Calculated properties

Compound  Space group  Case  Theory  Result  experimental value
wurtzite InP  P6₃mc, No. 186  -3% (112̄0) biaxial strain  mBJ  average electron effective mass 0.23 mₑ  InP (P63mc): electron mass = 0.078 m_e (nanostructure, along c, magneto-photoluminescence up to 29 T)
PbNb₂O₆  R3, No. 146  -  MACE-MPA-0 (machine-learned potential)  volume 14.5 Å³/atom  PbNb2O6 (R3m): volume = 13.62 Å³/atom (diffraction)